cubic TbN (#225) / r2SCANh / E_form -1.94 eV atom⁻¹; vs experiment: formation enthalpy -350 kJ/mol (powder, 298 K, oxide melt solution calorimetry)
rhombohedral YbFe2O4 (#166) / revPBE+D3 (remark: D3 may have made this false) / E_form -1.79 eV atom⁻¹
tetragonal Li2PbGeS4 (#121) / HSE06, corrected for spin-orbit coupling / calculated min. direct gap 2.20 eV
calcite-type VBO3 (#167) / PBE+D3 / calculated Eg 0.00 eV
CrB-type ScSi (#63) / r2SCAN+D4 / lattice parameter along the a axis 3.977 Å / b lattice parameter 9.860 Å / lattice parameter c 3.653 Å; vs experiment: a = 3.988, b = 9.882, c = 3.659 Å (powder, experimental cell quoted from ICSD 42946, on the paper's own axes)
cubic perovskite TlMnCl3 (#221) / vdW-DF2 / volume per atom 27.0 Å3/atom
Ni2SiO4 spinel / HSE06 / calculated min. direct gap 4.98 eV
rhombohedral ScCl3 (#148) / AM05 (remark: it relaxed far from the starting structure) / lattice parameter along the a axis 6.437 Å / lattice parameter c 28.163 Å; vs experiment: a = 6.38, c = 17.78 Å (α-TiCl3 type, X-ray diffraction)
tetragonal NiTa2O6 (#136) / HSE06+D3 (remark: D3 may have made this false; in its own antiferromagnetic order) / net spin moment 0.00 Bohr magnetons per atom
orthorhombic FeOCl (#59) / vdW-DF3-opt2 / shear modulus (isotropic average) 25.8 GPa / isotropic Young's modulus 64.3 GPa / isotropic Poisson ratio ν 0.247 / elastic stiffness coefficient c11 129 GPa / elastic stiffness coefficient c12 53.7 GPa / elastic stiffness coefficient c13 16.9 GPa
tetragonal GdVO4 (#141) / r2SCAN+D3 / local spin moment on Gd 6.88 μB
spinel CdFe2O4 (#227) / r2SCAN+D4 / E_form -1.57 eV atom⁻¹; vs experiment: formation enthalpy -1065 kJ/mol (298 K)
hexagonal Be3Al2Si6O18 (#192) / HSEsol / volume per atom 11.5 Å3/atom; vs experiment: volume 11.63 Å³/atom (diffraction)
YAH (YAlO3), at the r²SCAN equilibrium geometry / r2SCAN with independent particles and HSE06's gap, where absorption reaches 1 per μm (remark: by direct transitions alone, 0.56 eV above the indirect gap) / calculated optical energy gap 5.91 eV
danburite (CaSi2B2O8) / PBE0 / electronic dielectric constant 2.62
monoclinic Tl2Hg3Se4 (#15) / r2SCAN+rVV10 / E_coh 2.30 eV atom⁻¹
orthorhombic AlO(OH) (#31) / vdW-DF3-opt2 / bulk modulus K 170 GPa; vs experiment: bulk modulus 152 GPa (powder, static compression)
C15 ScAl2 (Fd-3m) / rVV10 / volume per atom 18.0 Å3/atom
orthorhombic Rh2S3 (#60) / HSE06 / calculated Eg 1.19 eV; vs experiment: band gap 0.8 eV (300 K, thermal activation)
tetragonal scheelite BiVO4 (I41/a) / MS2 / E_form -2.00 eV atom⁻¹
Ni2In-type MnPtGa / r2SCAN+D3 / local spin moment on Mn 4.00 μB
monoclinic Tl3CuNb2Se12 (#14) / SCAN / E_form -0.51 eV atom⁻¹
tetragonal Ba2TbNbO6 (#87) / PBE / E_form -3.08 eV atom⁻¹
hexagonal WC (#187) / revPBE / volume per atom 10.6 Å3/atom; vs experiment: volume 10.32 Å³/atom (diffraction)